* monoclinic VW₂ (space group C2/m): HSE06 formation energy -0.10 eV atom⁻¹
* SrZnO2 (space group Pnma): rigid-ion Morse (force field) atomic volume 13.9 Å3/atom; vs experimental value: volume = 13.90 Å³/atom (diffraction)
* cubic BaAg₅ (space group F4̄3m): BLYP lowest optical phonon frequency at Γ (imaginary shown as negative) 42.92 1/cm
* rhombohedral BaCaAuGa (space group R3m), on the lattice of BaCaIrGa: PBEsol 300 K lattice-scattering resistivity in the basal plane 87.12 uOhm cm, phonon-limited resistivity along the c axis at 300 K 102.9 uOhm cm, e-ph coupling constant 0.653, electron MFP at 300 K 2.770 nm
* trigonal MgLaAu₂Zn₂ (space group P3̄m1): PET-OMat-S (machine-learned potential) K0 73 GPa
* 2H-NbSe₂, +3% biaxial strain in the (0001) plane: GFN1-xTB (tight binding) atomic volume 18.7 Å3/atom; vs experimental value: unstrained NbSe2 (P63/mmc): volume = 21.44 Å³/atom (diffraction)
* NaCd2AlS4 (space group I-42m), on the lattice of AgCd2AlS4: PBEsol lowest optical phonon frequency at Γ (imaginary shown as negative) 51.37 1/cm, direction-averaged optical dielectric constant 5.056, static refractive index n(0) averaged over directions 2.248, ne − no 0.026
* Na4Se3S (space group P3m1): MACE-MPA-0 (machine-learned potential) formation energy -0.83 eV atom⁻¹
* trigonal CaMg₂N₂O₈ (space group P3̄): PBEsol lowest optical phonon frequency at Γ (imaginary shown as negative) -153.0 1/cm, direction-averaged optical dielectric constant 2.715, static refractive index n(0) averaged over directions 1.648, ne − no -0.003
* monoclinic MgCdVO₄ (space group Cm): HSE06 maximum local spin moment 0.844 μB
* tetragonal Rh₂PtAl (space group P4/mmm): r2SCAN (remark: without LO-TO splitting) top zone-centre optical mode 254 1/cm
* trigonal K₂Rb₂SeSO₆ (space group P3m1): PBEsol (remark: doubtful: the cell and its end members may not have kept one structure) ΔH_mix relative to K₄SeSO₆ (P3m1) and Rb₄SeSO₆ (P3m1) -3.399 meV per atom
* tetragonal CuInSiS₄ (space group I4̄): r2SCAN electron effective mass 0.29 m0
* BaPdZn3 (space group I4mm): PBEsol atomic volume 20.7 Å3/atom
* cubic MgYPdRh (space group F4̄3m), on the lattice of MgYPdAu: M06-SX Fermi-surface average of vF 6.966 10⁵ m/s
* monoclinic ZrSnPtS₆ (space group Cm), on the lattice of ZrSnPtSe6: HSE06+D3(BJ) theoretical lowest direct bandgap 2.104 eV
* rhombohedral Mg₂GeZn₂O₅ (space group R3m): HSE06 electron effective mass 0.77 m0
* tetragonal LaScRu (space group P4/nmm): PBEsol formation energy -0.32 eV atom⁻¹
* tetragonal Sc₂PdCu (space group P4/mmm): r2SCAN ρλ figure of merit for basal-plane transport 7.847 10⁻¹⁶ Ω m², ρ × λ parallel to the c axis 9.611 10⁻¹⁶ Ω m²
* CsRbSn2Br6 (space group R32): MS0 formation energy -1.33 eV atom⁻¹
* rhombohedral MgMnC₂O₆ (space group R3̄), -1.5% biaxial strain in the (10-10) plane: optB88-vdW+U maximum local spin moment 4.660 μB
* tetragonal B₂PAs (space group P4̄m2), +1.5% biaxial strain in the (100) plane: r2SCAN theoretical band gap 1.19 eV
* tetragonal YZrPb (space group P4/nmm): HSE12s theoretical band gap 0.00 eV
* HfTiZn (space group P4/nmm): MS-PBEl DOS near EF (about ±0.2 eV) 1.186 states/eV per atom